Formula & Space group & Case & Theory & Remark & Result & measured \\
\hline
AlAgO$_{2}$ & P6$_{3}$/mmc & +1.5% biaxial strain in the (11-20) plane & CHGNet 0.3.0 (machine-learned potential) & - & mean atomic volume 11.6 Å³ per atom & unstrained AlAgO2 (P63/mmc): volume = 11.09 Å³/atom (diffraction) \\
zinc-blende MgSe & - & +2.4% biaxial strain in the (111) plane & r²SCAN+D3(BJ) & - & lowest zone-center optical phonon frequency (negative if imaginary) 265.6 cm⁻¹; mean electronic dielectric constant ε$_{∞}$ 4.250; n$_{∞}$ (orientational average) 2.062; n$_{e}$ − n$_{o}$ -0.010 & unstrained MgSe (rock salt, Fm-3m): electronic permittivity = 5.9, refractive index = 2.44 (at 589 nm) \\
CuRuLa$_{2}$C & P4/mmm & - & SevenNet-0 (machine-learned potential) & without LO-TO splitting & highest-frequency Γ mode without LO–TO splitting 670 cm⁻¹ & - \\
AgPtMn & I4mm & - & GGA-PBEsol & - & mean atomic volume 15.2 Å³ per atom & - \\
Co$_{6}$AlP$_{4}$ & P$\bar{6}$m2 & - & GGA-PBEsol & - & incompressibility 237 GPa & - \\
NbCu2 & P6/mmm & - & vdW-DF & - & mean atomic volume 14.3 Å³ per atom & - \\
KCaSb & P4/nmm & - & PET-OMat-S (machine-learned potential) & - & E$_{form}$ -0.80 eV atom⁻¹ & - \\
Ni2In-type CoMnGe & - & +3% uniaxial strain along [11-20] & HSE03 & - & electronic density of states near the Fermi level (within about 0.2 eV) 0.378 states/eV per atom; spin polarization P close to the Fermi level -24.65 %; highest spin moment of any atom 3.986 μB; strain-induced change in total energy 7.056 meV/atom; uniaxial stress (tension positive) 5.630 GPa & CoMnGe (hexagonal Ni2In-type, P63/mmc): ordered moment = 2.4 μB (for Mn, NMR) \\
ordered NaIn$_{0.5}$Ga$_{0.5}$S$_{2}$ & I$\bar{4}$ & - & HSE & - & calculated E$_{g}$ 3.37 eV & - \\
GaAlBAs3 & P3m1 & at 10 GPa & PET-OMat-S (machine-learned potential) & - & mean atomic volume 18.3 Å³ per atom & - \\
Cd$_{2}$SrK$_{2}$S$_{4}$ & C2/m & - & GGA-PBEsol & - & mean interatomic distance between cadmium and its 4 nearest neighbouring atoms 2.562 Å & - \\
SrScAgSe3 & Cmcm & - & r²SCAN & - & calculated E$_{g}$ 1.27 eV & - \\
Ge$_{2}$Se$_{3}$ & R$\bar{3}$ & - & r²SCAN+rVV10 & without LO-TO splitting & highest-frequency Γ mode without LO–TO splitting 211 cm⁻¹ & - \\
cubic TiS$_{2}$ & Fd$\bar{3}$m & -1.5% biaxial strain in the (110) plane & r²SCAN & - & ρ 3.217 g/cm^3; average nearest-neighbor distance 2.415 Å; shortest bond length from Ti to its first coordination sphere 2.412 Å; longest Ti–X distance (X = first-shell neighbor) 2.428 Å; strain component in the direction normal to (110) 0.896 % & unstrained TiS2 (P-3m1): density = 3.22 g/cm³ (293 K) \\
Mg$_{6}$Ni$_{3}$RhCo$_{2}$ & Immm & -2% biaxial strain in the (001) plane & HSE & - & electronic density of states near the Fermi level (within about 0.4 eV) 0.353 states/eV per atom; strain-induced change in total energy 7.621 meV/atom; mean in-plane stress σ$_{∥}$ (positive = tensile) -4.887 GPa & - \\
MnBaSi & P4/nmm & - & rVV10 & - & calculated E$_{g}$ 0.00 eV & - \\